With r2SCAN+U, we obtain for Sr4Mg4ZnCo3(PO4)8 [No. 1] (remark: the magnetic order is undecided) a total magnetic moment per atom of 0.06 μ_B/atom.
With HSE06, we obtain for laihunite (Fe3Si2O8) a computed band gap of 1.91 eV.
Calculations on LaSi3N5 [P212121] with HSE06 yield a computed band gap of 4.72 eV. Experiment gives it an optical gap of 4.5 eV (as the onset of absorption, at an unstated temperature, by diffuse reflectance).
With r2SCAN+rVV10, we obtain for a (001)-oriented PbBiSe2F surface [No. 129] a valence band maximum below the vacuum level of 5.47 eV.